{"formula": "Cd3GeN", "sg": "Pm-3m", "xc": "r²SCAN", "density of states within about 0.2 eV of the Fermi energy [states/eV per atom]": 0.462}
{"formula": "PtCu3Ag2", "sg": "P-3m1", "xc": "OFR2", "density of states within about 0.2 eV of the Fermi energy [states/eV per atom]": 0.331}
{"formula": "TiGaAl2 intermetallic", "sg": "I4/mmm", "case": "on the lattice of ZrGaAl2", "xc": "r2SCAN-L", "density of states within about 0.2 eV of the Fermi energy [states/eV per atom]": 0.421, "mean Fermi speed [10⁵ m/s]": 5.098}
{"formula": "TiPtSe4", "sg": "P-3m1", "xc": "OFR2", "density of states within about 0.2 eV of the Fermi energy [states/eV per atom]": 0.251}
{"formula": "yttrium titanium nitride (YTiN)", "sg": "P4/nmm", "xc": "TM", "density of states within about 0.2 eV of the Fermi energy [states/eV per atom]": 0.757}
{"formula": "hafnium telluride (HfTe2)", "sg": "P63mc", "case": "-2% biaxial strain in the (0001) plane", "xc": "rVV10", "density of states within about 0.2 eV of the Fermi energy [states/eV per atom]": 0.311, "strain energy per atom [meV atom⁻¹]": 6.607, "mean in-plane stress (negative in compression) [GPa]": -1.554}
{"formula": "Zn4Cu intermetallic", "sg": "I4/mmm", "case": "on the lattice of Pt4Cu", "xc": "r2SCAN+SOC", "density of states within about 0.2 eV of the Fermi energy [states/eV per atom]": 0.271}
{"formula": "copper manganese arsenide (CuMnAs)", "sg": "P4/nmm", "case": "-1% biaxial strain in the (001) plane", "xc": "HSE12", "remark": "not the ground state; doubtful: it relaxed to a cell whose proportions differ from the given one's by over 8%", "density of states within about 0.2 eV of the Fermi energy [states/eV per atom]": 0.111, "DOS spin polarization near EF [%]": 6.24, "maximum site-projected spin moment [μB]": 4.600, "strain energy per atom [meV atom⁻¹]": 1.354, "mean in-plane stress (negative in compression) [GPa]": -1.304, "experiment": "CuMnAs (tetragonal Cu2Sb type, P4/nmm): ordered moment 3.6 μB (film, for Mn, 300 K, neutron diffraction)"}
{"formula": "Y3LiCu2 intermetallic", "sg": "P4/mmm", "xc": "HSE06", "density of states within about 0.2 eV of the Fermi energy [states/eV per atom]": 0.519, "Hill shear modulus [GPa]": 27.36, "E_Hill [GPa]": 68.82, "elastic modulus C11 [GPa]": 92.53, "elastic modulus C12 [GPa]": 30.62, "elastic modulus C13 [GPa]": 32.64}
{"formula": "V4Ta intermetallic", "sg": "R-3m", "xc": "PBEsol", "density of states within about 0.2 eV of the Fermi energy [states/eV per atom]": 1.624, "Hill shear modulus [GPa]": 42.55, "E_Hill [GPa]": 119.1, "elastic modulus C11 [GPa]": 247.6, "elastic modulus C12 [GPa]": 173.8, "elastic modulus C13 [GPa]": 169.3}
{"formula": "NiAs2", "sg": "Pnnm", "case": "on the lattice of NiP2", "xc": "r²SCAN", "density of states within about 0.2 eV of the Fermi energy [states/eV per atom]": 0.259, "direction-averaged ωp [eV]": 4.158}
{"formula": "InAlNSb", "sg": "P3m1", "xc": "TASK", "remark": "doubtful", "density of states within about 0.2 eV of the Fermi energy [states/eV per atom]": 0.138}
{"formula": "Ti4Al3 intermetallic", "sg": "P6/mmm", "case": "+4.5% shear strain between [1-100] and [0001]", "xc": "HSE06", "density of states within about 0.2 eV of the Fermi energy [states/eV per atom]": 0.397, "strain energy per atom [meV atom⁻¹]": 10.50, "stress in shear [GPa]": 4.607}
{"formula": "CoAl5 intermetallic", "sg": "Pmmm", "xc": "AM05", "density of states within about 0.2 eV of the Fermi energy [states/eV per atom]": 0.449}
{"formula": "NiIn2", "sg": "P4/mmm", "xc": "r2SCAN+rVV10", "density of states within about 0.2 eV of the Fermi energy [states/eV per atom]": 0.502, "mean Fermi speed [10⁵ m/s]": 7.525}
{"formula": "Hf4RuCo intermetallic", "sg": "I422", "xc": "LDA", "density of states within about 0.2 eV of the Fermi energy [states/eV per atom]": 0.924}
{"formula": "GaAl3N2Sb2", "sg": "P-4m2", "xc": "r²SCAN", "density of states within about 0.2 eV of the Fermi energy [states/eV per atom]": 0.200}
{"formula": "platinum nickel germanide (Pt2NiGe)", "sg": "Fmmm", "xc": "LDA", "remark": "doubtful: the average over energy may be far from the value at the Fermi level itself, and can even change the other way", "density of states within about 0.2 eV of the Fermi energy [states/eV per atom]": 0.375}
{"formula": "NiAu intermetallic", "sg": "P4/nmm", "case": "at 8 GPa", "xc": "r²SCAN", "density of states within about 0.2 eV of the Fermi energy [states/eV per atom]": 0.704, "mean Fermi speed [10⁵ m/s]": 3.354, "DOS spin polarization near EF [%]": -61.18, "maximum site-projected spin moment [μB]": 0.659}
{"formula": "barium strontium fluoride (BaSrF2)", "sg": "R-3m", "case": "+3% biaxial strain in the (0001) plane", "xc": "r²SCAN", "density of states within about 0.2 eV of the Fermi energy [states/eV per atom]": 0.225, "mean Fermi speed [10⁵ m/s]": 2.774, "strain energy per atom [meV atom⁻¹]": 10.62, "mean in-plane stress (negative in compression) [GPa]": 1.919}
{"formula": "scandium titanium nitride (Sc2TiN3)", "sg": "I4/mmm", "xc": "r2SCAN+rVV10", "density of states within about 0.2 eV of the Fermi energy [states/eV per atom]": 0.219}
{"formula": "CaPd3ZnAl intermetallic", "sg": "P2/m", "case": "on the lattice of CaNi3ZnAl", "xc": "optB88-vdW", "density of states within about 0.2 eV of the Fermi energy [states/eV per atom]": 0.376}
{"formula": "HfZr2Ru3", "sg": "P4/mmm", "case": "-4.5% uniaxial strain along [001], other dimensions held", "xc": "HSE06", "density of states within about 0.2 eV of the Fermi energy [states/eV per atom]": 0.203, "strain energy per atom [meV atom⁻¹]": 47.50, "uniaxial tensile stress (negative in compression) [GPa]": -20.67}
{"formula": "lanthanum scandium selenide (LaScSe2)", "sg": "R3m", "case": "on the lattice of YScSe2", "xc": "optB86b-vdW", "density of states within about 0.2 eV of the Fermi energy [states/eV per atom]": 0.393, "mean Fermi speed [10⁵ m/s]": 3.489}